{"formula": "wurtzite MgTe", "xc": "PBE+D3(BJ)", "remark": "without LO-TO splitting", "highest-frequency Γ mode without LO–TO splitting [cm-1]": 267}
{"formula": "BaMnSb₂", "sg": "I4/mmm", "case": "+2.4% biaxial strain parallel to (001)", "xc": "DFT-PBEsol", "remark": "not the ground state", "net magnetization [μB/atom]": 1.0}
{"formula": "SnGeHfZrO6", "sg": "R3m", "xc": "MACE-MPA-0 (machine-learned potential)", "elastic constant C44 [GPa]": 29.08}
{"formula": "zinc-blende CuCl", "sg": "F-43m", "xc": "DFT-PBEsol", "V/N [A^3/atom]": 19, "expt.": "volume 19.90 Å³/atom (diffraction)"}
{"formula": "GeN₄Sn₂Zn", "sg": "I4̄", "xc": "DFT-PBE", "density of states within about 0.2 eV of the Fermi energy [states/eV per atom]": 0.147}
{"formula": "Co₃Mn", "sg": "Pm3̄m", "case": "in the unit cell of IrCo₃", "xc": "PET-OMat-S (machine-learned potential)", "remark": "without LO-TO splitting", "highest-frequency Γ mode without LO–TO splitting [cm-1]": 253}
{"formula": "CoTi", "sg": "P6̄m2", "xc": "MEAM (force field)", "V/N [A^3/atom]": 13}
{"formula": "BSb", "case": "2D form", "xc": "PW91", "VBM depth below vacuum [eV]": 4.5}
{"formula": "tetragonal Si₃Ta₅", "case": "input structure in space group I4/mcm", "xc": "MACE-MPA-0 (machine-learned potential)", "energy per atom referenced to the Fmmm structure [meV/atom]": 0.000}
{"formula": "HfTaV₄", "sg": "R3̄m", "xc": "DFT-PBE", "unit-cell edge length a [Å]": 5.085, "c [Å]": 25.42, "mass density [g/cm³]": 9.859, "avg. NN distance rNN [Å]": 2.670, "shortest V–neighbor distance in the first coordination shell [Å]": 2.511, "longest V bond length in the first coordination shell [Å]": 3.146}
{"formula": "Ge₂HfO₈Si", "sg": "Imm2", "case": "at a pressure of 4 GPa", "xc": "DFT (LDA)", "unit-cell edge length a [Å]": 6.172, "b-axis lattice constant [Å]": 6.316, "c [Å]": 5.820, "mass density [g/cm³]": 7.024, "avg. NN distance rNN [Å]": 1.827, "Hf-site bond length averaged over the 6 nearest neighbours [Å]": 2.009}
{"formula": "ordered NiPtGe₀.₅Si₁.₅", "sg": "Pm", "xc": "DFT-PBEsol", "density of states within about 0.2 eV of the Fermi energy [states/eV per atom]": 0.297}
{"formula": "ordered Cd₀.₂Hg₀.₈Te", "sg": "R3m", "xc": "PET-MAD-S 1.6+D3(BJ) (machine-learned potential)", "V/N [A^3/atom]": 35}
{"formula": "Ag", "xc": "DFT (r2SCAN)", "density of states at the Fermi level [states/eV per atom]": 0.261, "average Fermi velocity [10⁵ m/s]": 14.73}
{"formula": "AlB₃N₄", "sg": "Pmm2", "case": "at a pressure of 2 GPa", "xc": "DFT (LDA)", "calculated VBM–CBM gap [eV]": 2.8}
{"formula": "ordered Ga₀.₅Al₀.₅As₀.₅Sb₀.₅", "sg": "Pmm2", "xc": "DFT-PBEsol", "remark": "doubtful: the gap is so narrow that the bands may be crossed or inverted", "calculated direct band gap [eV]": 0.257}